Computed values

crystal  space group  system  experiment  functional  remark  result
ordered Mg₀.₅Hg₀.₅Te  #122  temperature: 300  -  Boltzmann equation in PBEsol  -  PBEsol-BTE ⟨κ_lat⟩ at 300 K 0.89 W m-1 K-1; smallest principal value of the PBEsol BTE lattice thermal conductivity tensor at 300 K 0.88 W m-1 K-1; κ_L,max/κ_L,min at 300 K from the PBEsol phonon BTE 1.05; mean relative phonon linewidth at 300 K (BTE, PBEsol) 4.01 %; κ_C/(κ_P + κ_C) at T = 300 K (PBEsol phonon BTE) 8.88 %
Mg₂PN₃  #36  temperature: 300  -  Boltzmann equation in PBEsol  -  PBEsol-BTE ⟨κ_lat⟩ at 300 K 25.52 W m-1 K-1; smallest principal value of the PBEsol BTE lattice thermal conductivity tensor at 300 K 20.81 W m-1 K-1; κ_L,max/κ_L,min at 300 K from the PBEsol phonon BTE 1.42; mean relative phonon linewidth at 300 K (BTE, PBEsol) 0.95 %; κ_C/(κ_P + κ_C) at T = 300 K (PBEsol phonon BTE) 1.58 %
double perovskite Ca₂ScSbO₆  -  temperature: 300  -  Boltzmann equation in PBEsol  -  PBEsol-BTE ⟨κ_lat⟩ at 300 K 6.00 W m-1 K-1; smallest principal value of the PBEsol BTE lattice thermal conductivity tensor at 300 K 5.82 W m-1 K-1; κ_L,max/κ_L,min at 300 K from the PBEsol phonon BTE 1.09; mean relative phonon linewidth at 300 K (BTE, PBEsol) 2.07 %; κ_C/(κ_P + κ_C) at T = 300 K (PBEsol phonon BTE) 9.31 %
MgGa₁₀O₁₆ (magnesium gallium oxide)  #160  temperature: 300, grain: 20  -  Boltzmann equation in PBEsol  -  PBEsol-BTE ⟨κ_lat⟩ at 300 K 12.00 W m-1 K-1; smallest principal value of the PBEsol BTE lattice thermal conductivity tensor at 300 K 11.80 W m-1 K-1; κ_L,max/κ_L,min at 300 K from the PBEsol phonon BTE 1.05; mean relative phonon linewidth at 300 K (BTE, PBEsol) 1.73 %; κ_C/(κ_P + κ_C) at T = 300 K (PBEsol phonon BTE) 7.75 %; PBEsol mean LTC in 20 nm grains at 300 K from Boltzmann transport theory 3.17 W m-1 K-1
pretulite (ScPO₄)  -  temperature: 300, grain: 20  -  Boltzmann equation in PBEsol  -  PBEsol-BTE ⟨κ_lat⟩ at 300 K 15.75 W m-1 K-1; smallest principal value of the PBEsol BTE lattice thermal conductivity tensor at 300 K 13.04 W m-1 K-1; κ_L,max/κ_L,min at 300 K from the PBEsol phonon BTE 1.62; mean relative phonon linewidth at 300 K (BTE, PBEsol) 1.23 %; κ_C/(κ_P + κ_C) at T = 300 K (PBEsol phonon BTE) 3.61 %; PBEsol mean LTC in 20 nm grains at 300 K from Boltzmann transport theory 7.11 W m-1 K-1
BaSiO3  R-3m  temperature: 300  -  Boltzmann equation in PBEsol  -  PBEsol-BTE ⟨κ_lat⟩ at 300 K 6.50 W m-1 K-1; smallest principal value of the PBEsol BTE lattice thermal conductivity tensor at 300 K 5.62 W m-1 K-1; κ_L,max/κ_L,min at 300 K from the PBEsol phonon BTE 1.47; mean relative phonon linewidth at 300 K (BTE, PBEsol) 2.72 %; κ_C/(κ_P + κ_C) at T = 300 K (PBEsol phonon BTE) 8.45 %
KLi₂P (potassium lithium phosphide)  #59  temperature: 300  -  Boltzmann equation in PBEsol  -  PBEsol-BTE ⟨κ_lat⟩ at 300 K 2.73 W m-1 K-1; smallest principal value of the PBEsol BTE lattice thermal conductivity tensor at 300 K 1.54 W m-1 K-1; κ_L,max/κ_L,min at 300 K from the PBEsol phonon BTE 2.73; mean relative phonon linewidth at 300 K (BTE, PBEsol) 2.80 %; κ_C/(κ_P + κ_C) at T = 300 K (PBEsol phonon BTE) 5.00 %
Ag₂HgSiTe₄  #82  temperature: 300  -  Boltzmann equation in PBEsol  -  PBEsol-BTE ⟨κ_lat⟩ at 300 K 0.74 W m-1 K-1; smallest principal value of the PBEsol BTE lattice thermal conductivity tensor at 300 K 0.69 W m-1 K-1; κ_L,max/κ_L,min at 300 K from the PBEsol phonon BTE 1.11; mean relative phonon linewidth at 300 K (BTE, PBEsol) 5.22 %; κ_C/(κ_P + κ_C) at T = 300 K (PBEsol phonon BTE) 11.59 %
La₃YS₆ (lanthanum yttrium sulfide)  #148  temperature: 300  -  Boltzmann equation in PBEsol  -  PBEsol-BTE ⟨κ_lat⟩ at 300 K 3.32 W m-1 K-1; smallest principal value of the PBEsol BTE lattice thermal conductivity tensor at 300 K 2.81 W m-1 K-1; κ_L,max/κ_L,min at 300 K from the PBEsol phonon BTE 1.27; mean relative phonon linewidth at 300 K (BTE, PBEsol) 1.52 %; κ_C/(κ_P + κ_C) at T = 300 K (PBEsol phonon BTE) 6.49 %
chalcopyrite CuGaTe₂  -  temperature: 300  thermal conductivity 0.064 W/(cm K), or 6.4 W/(m K) (chalcopyrite)  Boltzmann equation in PBEsol  -  PBEsol-BTE ⟨κ_lat⟩ at 300 K 12.86 W m-1 K-1; smallest principal value of the PBEsol BTE lattice thermal conductivity tensor at 300 K 12.79 W m-1 K-1; κ_L,max/κ_L,min at 300 K from the PBEsol phonon BTE 1.01; mean relative phonon linewidth at 300 K (BTE, PBEsol) 1.01 %; κ_C/(κ_P + κ_C) at T = 300 K (PBEsol phonon BTE) 1.43 %
spinel CoGa₂O₄  -  temperature: 300  thermal conductivity 13.4 W/(m K) (spinel, single crystal, 298 K)  Boltzmann equation in PBEsol  without scattering by spins  PBEsol-BTE ⟨κ_lat⟩ at 300 K 20.90 W m-1 K-1; smallest principal value of the PBEsol BTE lattice thermal conductivity tensor at 300 K 20.90 W m-1 K-1; κ_L,max/κ_L,min at 300 K from the PBEsol phonon BTE 1.00
MgZrO3  R-3  temperature: 300  -  Boltzmann equation in PBEsol  -  PBEsol-BTE ⟨κ_lat⟩ at 300 K 8.40 W m-1 K-1; smallest principal value of the PBEsol BTE lattice thermal conductivity tensor at 300 K 8.27 W m-1 K-1; κ_L,max/κ_L,min at 300 K from the PBEsol phonon BTE 1.05; mean relative phonon linewidth at 300 K (BTE, PBEsol) 2.00 %; κ_C/(κ_P + κ_C) at T = 300 K (PBEsol phonon BTE) 4.85 %
Mg₂Sc₃CrS₈ (magnesium scandium chromium sulfide)  #166  temperature: 300  -  Boltzmann equation in PBEsol  without scattering by spins  PBEsol-BTE ⟨κ_lat⟩ at 300 K 8.45 W m-1 K-1; smallest principal value of the PBEsol BTE lattice thermal conductivity tensor at 300 K 8.08 W m-1 K-1; κ_L,max/κ_L,min at 300 K from the PBEsol phonon BTE 1.07
tetragonal TlInTe₂  #140  temperature: 300  thermal conductivity 0.5 W/(m K) (295 K)  Boltzmann equation in PBEsol  -  PBEsol-BTE ⟨κ_lat⟩ at 300 K 0.46 W m-1 K-1; smallest principal value of the PBEsol BTE lattice thermal conductivity tensor at 300 K 0.27 W m-1 K-1; κ_L,max/κ_L,min at 300 K from the PBEsol phonon BTE 3.14; mean relative phonon linewidth at 300 K (BTE, PBEsol) 7.60 %; κ_C/(κ_P + κ_C) at T = 300 K (PBEsol phonon BTE) 14.00 %
Mg₂CdZn₂S₅ (magnesium cadmium zinc sulfide)  #119  temperature: 300  -  Boltzmann equation in PBEsol  -  PBEsol-BTE ⟨κ_lat⟩ at 300 K 8.66 W m-1 K-1; smallest principal value of the PBEsol BTE lattice thermal conductivity tensor at 300 K 6.21 W m-1 K-1; κ_L,max/κ_L,min at 300 K from the PBEsol phonon BTE 1.59; mean relative phonon linewidth at 300 K (BTE, PBEsol) 1.54 %; κ_C/(κ_P + κ_C) at T = 300 K (PBEsol phonon BTE) 2.11 %
Ag₂InGaS₄ (silver indium gallium sulfide)  #82  temperature: 300  -  Boltzmann equation in PBEsol  -  PBEsol-BTE ⟨κ_lat⟩ at 300 K 1.11 W m-1 K-1; smallest principal value of the PBEsol BTE lattice thermal conductivity tensor at 300 K 1.03 W m-1 K-1; κ_L,max/κ_L,min at 300 K from the PBEsol phonon BTE 1.12; mean relative phonon linewidth at 300 K (BTE, PBEsol) 2.89 %; κ_C/(κ_P + κ_C) at T = 300 K (PBEsol phonon BTE) 8.48 %
CdZn₄Se₄S  #44  temperature: 300  -  Boltzmann equation in PBEsol  -  PBEsol-BTE ⟨κ_lat⟩ at 300 K 9.64 W m-1 K-1; smallest principal value of the PBEsol BTE lattice thermal conductivity tensor at 300 K 8.37 W m-1 K-1; κ_L,max/κ_L,min at 300 K from the PBEsol phonon BTE 1.27; mean relative phonon linewidth at 300 K (BTE, PBEsol) 1.40 %; κ_C/(κ_P + κ_C) at T = 300 K (PBEsol phonon BTE) 2.00 %
Zn₂PI  #122  temperature: 300  -  Boltzmann equation in PBEsol  -  PBEsol-BTE ⟨κ_lat⟩ at 300 K 1.69 W m-1 K-1; smallest principal value of the PBEsol BTE lattice thermal conductivity tensor at 300 K 1.63 W m-1 K-1; κ_L,max/κ_L,min at 300 K from the PBEsol phonon BTE 1.11; mean relative phonon linewidth at 300 K (BTE, PBEsol) 3.17 %; κ_C/(κ_P + κ_C) at T = 300 K (PBEsol phonon BTE) 8.88 %
AgCuCdSiSe₄  #82  temperature: 300  -  Boltzmann equation in PBEsol  -  PBEsol-BTE ⟨κ_lat⟩ at 300 K 1.31 W m-1 K-1; smallest principal value of the PBEsol BTE lattice thermal conductivity tensor at 300 K 1.16 W m-1 K-1; κ_L,max/κ_L,min at 300 K from the PBEsol phonon BTE 1.19; mean relative phonon linewidth at 300 K (BTE, PBEsol) 3.86 %; κ_C/(κ_P + κ_C) at T = 300 K (PBEsol phonon BTE) 7.79 %
MgB4  Pnma  temperature: 300  -  Boltzmann equation in PBEsol  -  PBEsol-BTE ⟨κ_lat⟩ at 300 K 14.18 W m-1 K-1; smallest principal value of the PBEsol BTE lattice thermal conductivity tensor at 300 K 12.38 W m-1 K-1; κ_L,max/κ_L,min at 300 K from the PBEsol phonon BTE 1.38; mean relative phonon linewidth at 300 K (BTE, PBEsol) 1.11 %; κ_C/(κ_P + κ_C) at T = 300 K (PBEsol phonon BTE) 4.13 %
Mo₃Se₃Br  #148  temperature: 300  -  Boltzmann equation in PBEsol  without scattering by electrons; metallic, and in good metals electrons carry most of the heat; the lattice part leaves out scattering by electrons, so may be too high  PBEsol-BTE ⟨κ_lat⟩ at 300 K 5.24 W m-1 K-1; smallest principal value of the PBEsol BTE lattice thermal conductivity tensor at 300 K 5.12 W m-1 K-1; κ_L,max/κ_L,min at 300 K from the PBEsol phonon BTE 1.07
Y₄Zr₃O₁₂ (yttrium zirconium oxide)  #2  temperature: 300, grain: 20  -  Boltzmann equation in PBEsol  -  PBEsol-BTE ⟨κ_lat⟩ at 300 K 5.88 W m-1 K-1; smallest principal value of the PBEsol BTE lattice thermal conductivity tensor at 300 K 4.78 W m-1 K-1; κ_L,max/κ_L,min at 300 K from the PBEsol phonon BTE 1.44; mean relative phonon linewidth at 300 K (BTE, PBEsol) 2.23 %; κ_C/(κ_P + κ_C) at T = 300 K (PBEsol phonon BTE) 9.71 %; PBEsol mean LTC in 20 nm grains at 300 K from Boltzmann transport theory 2.61 W m-1 K-1
ordered Mg₀.₇₅Hg₀.₂₅Te  #215  temperature: 300  -  Boltzmann equation in PBEsol  -  PBEsol-BTE ⟨κ_lat⟩ at 300 K 2.20 W m-1 K-1; smallest principal value of the PBEsol BTE lattice thermal conductivity tensor at 300 K 2.20 W m-1 K-1; κ_L,max/κ_L,min at 300 K from the PBEsol phonon BTE 1.00; mean relative phonon linewidth at 300 K (BTE, PBEsol) 2.04 %; κ_C/(κ_P + κ_C) at T = 300 K (PBEsol phonon BTE) 3.89 %
MgCdSn₂P₄ (magnesium cadmium tin phosphide)  #82  temperature: 300  -  Boltzmann equation in PBEsol  -  PBEsol-BTE ⟨κ_lat⟩ at 300 K 12.72 W m-1 K-1; smallest principal value of the PBEsol BTE lattice thermal conductivity tensor at 300 K 12.71 W m-1 K-1; κ_L,max/κ_L,min at 300 K from the PBEsol phonon BTE 1.00; mean relative phonon linewidth at 300 K (BTE, PBEsol) 0.62 %; κ_C/(κ_P + κ_C) at T = 300 K (PBEsol phonon BTE) 0.42 %